[PBEsol] Zr2FeNi3 in #166: volume = 13.5 A^3/atom
[MACE-MPA-0 (machine-learned potential)] θ-Ni2Si in #194: E_form = -0.50 eV atom⁻¹; vs experiment: Ni2Si (Pnma): formation enthalpy -139 kJ/mol
[PBE0@PBE] Ga2AlN3 in #156, +2.4% axial strain along [0001] at fixed cross-section: theoretical bandgap = 4.02 eV; vs experiment: Ga2AlN3 (alloy, P63mc): band gap 4.09 eV (film, photoluminescence peak)
[LDA] TlIn in #74: volume = 26.2 A^3/atom